First-principles data

[HSE06@PBE] GaInSSe [R3m, No. 160]: calculated largest gap near EF = 1.212 eV, calculated E_LUMO − E_HOMO = 1.212 eV
[PBE+D3(BJ)] In2GaAlN4 [Pm], neutral Ga-on-Al antisite, 32-atom cell: calculated largest gap near EF = 0.570 eV, calculated E_LUMO − E_HOMO = 0.570 eV
[optB86b-vdW] zirconium titanate [Pmc2_1, No. 26]: calculated largest gap near EF = 2.766 eV, calculated E_LUMO − E_HOMO = 2.766 eV; vs experiment: ZrTiO4 (alloy, Pbcn): band gap 3.65 eV (diffuse reflectance at room temperature)
[vdW-DF2] CdZn3S3Se [Cm]: calculated largest gap near EF = 1.652 eV, calculated E_LUMO − E_HOMO = 1.652 eV
[r2SCANh] SnGeSeTe [Pm]: calculated largest gap near EF = 0.972 eV, calculated E_LUMO − E_HOMO = 0.972 eV
[HSE06@PBE] β-trigermanium tetranitride, C replacing N (site 1 of 2), 1-in-16 replacement (remark: doubtful): calculated largest gap near EF = 2.055 eV
[hybrid DFT (HSE06)] titanium trisulphide, free-standing 2D crystal: calculated largest gap near EF = 1.133 eV, calculated E_LUMO − E_HOMO = 1.133 eV
[DFT (PBEsol)] AlInCdO4 [R3m, No. 160], Hg replacing In, +1.5% biaxial strain in the (0001) plane (indexed on the ordered cell), 1 in 4: calculated largest gap near EF = 0.611 eV, calculated E_LUMO − E_HOMO = 0.000 eV
[HSE06@PBE] HfSSe [P21/m]: calculated largest gap near EF = 1.525 eV, calculated E_LUMO − E_HOMO = 1.525 eV
[DFT (LDA)] SnSi3O8 [Cmmm, No. 65], Al replacing Si (site 1 of 2), 1-in-6 replacement: calculated largest gap near EF = 3.651 eV, calculated E_LUMO − E_HOMO = 0.000 eV
[HSE06@PBE] AlIn2Sb3 [P3m1, No. 156]: calculated largest gap near EF = 1.052 eV, calculated E_LUMO − E_HOMO = 1.052 eV
[HSE06@PBE] Ge4SSe2Te [Pm, No. 6], neutral S-on-Se antisite (site 1 of 2), cell size N_atoms = 32: calculated largest gap near EF = 1.060 eV, calculated E_LUMO − E_HOMO = 1.060 eV
[PBEsol+D3(BJ)] Al5GaP6 [Pm, No. 6], neutral interstitial Al, cell size N_atoms = 24: calculated largest gap near EF = 0.514 eV, calculated E_LUMO − E_HOMO = 0.000 eV
[r2SCAN+D3(BJ)] Ga4Se3S [P3m1, No. 156]: calculated largest gap near EF = 1.456 eV, calculated E_LUMO − E_HOMO = 1.456 eV
[PBE+D3(BJ)] Ge3Si3N8 [P-6, No. 174]: calculated largest gap near EF = 3.095 eV, calculated E_LUMO − E_HOMO = 3.095 eV
[DFT (PBE)] HfNiO3 [R-3, No. 148]: calculated largest gap near EF = 1.354 eV, calculated E_LUMO − E_HOMO = 1.354 eV
[RPBE] Ge5Si3 [P3m1, No. 156], Al replacing Ge (site 3 of 5), doped with 5% aluminum: calculated largest gap near EF = 0.227 eV, calculated E_LUMO − E_HOMO = 0.000 eV
[DFT (PBE)] zinc-blende GaAs [F-43m], Sb substituting for As, 1 in 16: calculated largest gap near EF = 0.302 eV, calculated E_LUMO − E_HOMO = 0.302 eV; vs experiment: undoped GaAs (sphalerite, F-43m): band gap 1.43 eV (at Γ)
[DFT (PBE)] Ti3HfO8 [Pm, No. 6]: calculated largest gap near EF = 3.037 eV, calculated E_LUMO − E_HOMO = 3.037 eV
[HSE06@PBE] Ga8TeSe7 [P3m1, No. 156]: calculated largest gap near EF = 1.217 eV, calculated E_LUMO − E_HOMO = 1.217 eV
[DFT (PBE)] yttrium orthoniobate [P2_1, No. 4]: calculated largest gap near EF = 2.814 eV, calculated E_LUMO − E_HOMO = 2.814 eV; vs experiment: YNbO4 (C2/c): band gap 4.1 eV (powder, absorption edge and luminescence excitation)
[DFT (r2SCAN)] GeSi11 [P3m1]: calculated largest gap near EF = 0.599 eV, calculated E_LUMO − E_HOMO = 0.599 eV
[DFT (r2SCAN)] Al2GaAs3 [P3m1, No. 156]: calculated largest gap near EF = 1.361 eV, calculated E_LUMO − E_HOMO = 1.361 eV
[DFT (PBEsol)] ZrSiC2 [P3m1, No. 156], neutral Si-on-Zr antisite (site 3 of 3), cell size N_atoms = 36: calculated largest gap near EF = 0.282 eV, calculated E_LUMO − E_HOMO = 0.282 eV
[hybrid DFT (HSE06)] AlInPAs [P3m1, No. 156]: calculated largest gap near EF = 1.581 eV, calculated E_LUMO − E_HOMO = 1.581 eV
[GFN1-xTB (tight binding)] Mo2W2Se7Te [P3m1, No. 156]: calculated largest gap near EF = 0.680 eV, calculated E_LUMO − E_HOMO = 0.680 eV
[DFT (PBE)] Al3AsSb2 [Cm, No. 8], neutral Al vacancy (next to 1 As and 3 Sb), cell size N_atoms = 30 (remark: doubtful): calculated largest gap near EF = 0.754 eV
[HSE03] 2H-indium(II) selenide [P6_3/mmc, No. 194], Cd replacing In, doped at 1 in 16, biaxially strained by -4.5% in the (0001) plane: calculated largest gap near EF = 1.476 eV, calculated E_LUMO − E_HOMO = 0.000 eV; vs experiment: InSe (P63/mmc): band gap 1.34 eV (as the energy of the lowest free exciton, at 17 K, by optical absorption, on a single crystal)
[DFT (LDA)] YScInN3 [P3m1], Pb substituting for In, 1 in 4 (remark: doubtful: the moment doesn't fit the electron count, so bands are partly filled on this k-mesh): calculated largest gap near EF = 0.526 eV, calculated E_LUMO − E_HOMO = 0.000 eV
[DFT (PBE)] AlGa4As5 [R3m, No. 160], In replacing Ga (site 1 of 4), 1-in-12 replacement: calculated largest gap near EF = 0.309 eV, calculated E_LUMO − E_HOMO = 0.309 eV; vs experiment: Al0.2Ga0.8As (alloy, F-43m): band gap 1.76 eV (film, low temperature, -400 mV bias, photocurrent onset)
[revTPSS] tetragonal TlInTe2 [I4/mcm], Pb substituting for In, 12.5% Pb: calculated largest gap near EF = 0.334 eV, calculated E_LUMO − E_HOMO = 0.000 eV; vs experiment: undoped TlInTe2 (I4/mcm): band gap 0.86 eV (indirect)
[hybrid DFT (HSE06)] TiSi2C3 [P63mc], N substituting for C (next to 4 Si), 16.7% N (remark: doubtful): calculated largest gap near EF = 0.943 eV, M_tot per cell = 0.059 μB, max. atomic spin moment ms = 0.182 μB